{"compound": "Mn3Ni7PdPt", "space_group": "No. 47", "system": "at a pressure of 3 GPa", "method": "LDA+SOC", "theoretical VBM–CBM gap [eV]": 0.00}
{"compound": "CaS3Sn2", "space_group": "No. 164", "system": "at a pressure of 3 GPa", "method": "WC", "theoretical VBM–CBM gap [eV]": 0.36}
{"compound": "α-NbO2", "space_group": "No. 88", "system": "(001)-plane biaxial strain: +1%, cell clamped out of plane", "experiment": "unstrained NbO2 (I41/a): band gap 0.88 eV", "method": "vdW-DF3-opt1", "theoretical VBM–CBM gap [eV]": 0.38}
{"compound": "BaIrK2O4", "space_group": "No. 119", "method": "M06-SX", "theoretical VBM–CBM gap [eV]": 2.95}
{"compound": "NaPb4Ta3O12", "space_group": "Im-3m", "method": "DFT (r2SCAN)", "theoretical VBM–CBM gap [eV]": 2.75}
{"compound": "C6H18AlCl3N2", "space_group": "Pnma", "method": "rVV10", "theoretical VBM–CBM gap [eV]": 5.67}
{"compound": "SZn", "space_group": "No. 186", "experiment": "SZn (sphalerite, F-43m): band gap 3.6 eV", "method": "hybrid DFT (HSE06)", "theoretical VBM–CBM gap [eV]": 3.41}
{"compound": "C8H6N2O2Se4", "space_group": "No. 2", "system": "biaxial ε_∥ = -0.8%, (100) plane", "method": "mTASK", "theoretical VBM–CBM gap [eV]": 1.28}
{"compound": "H-type La2Si2O7", "space_group": "P-1", "method": "hybrid DFT (HSE06)", "theoretical VBM–CBM gap [eV]": 6.84}
{"compound": "Mg6O8Sn", "space_group": "No. 225", "method": "DFT (LDA)", "theoretical VBM–CBM gap [eV]": 4.05}
{"compound": "chalcopyrite As2MgSi", "system": "shear strain of +1.5% between the [100] and [001] directions", "experiment": "unstrained As2MgSi (I-42d): band gap 1.83 eV", "method": "QSGW", "theoretical VBM–CBM gap [eV]": 1.97}
{"compound": "CuMnNaSe2", "space_group": "No. 8", "system": "biaxial ε_∥ = -0.8%, (001) plane", "method": "hybrid DFT (HSE06)", "theoretical VBM–CBM gap [eV]": 1.76}
{"compound": "Se8SnTa2Zr", "space_group": "No. 10", "system": "uniaxial strain ∥ [010]: +2%", "method": "hybrid DFT (HSE06)", "theoretical VBM–CBM gap [eV]": 0.00}
{"compound": "GeIn2O6Zn", "space_group": "No. 146", "system": "uniaxial strain ∥ [0001]: -1.6%", "method": "mBJ", "theoretical VBM–CBM gap [eV]": 3.47}
{"compound": "AuNCO", "space_group": "R-3", "method": "B3LYP", "theoretical VBM–CBM gap [eV]": 3.31}
{"compound": "HfO10SiZr3", "space_group": "No. 160", "system": "lattice fixed to that of HfZr3TiO10", "method": "DFT (r2SCAN)", "theoretical VBM–CBM gap [eV]": 2.97}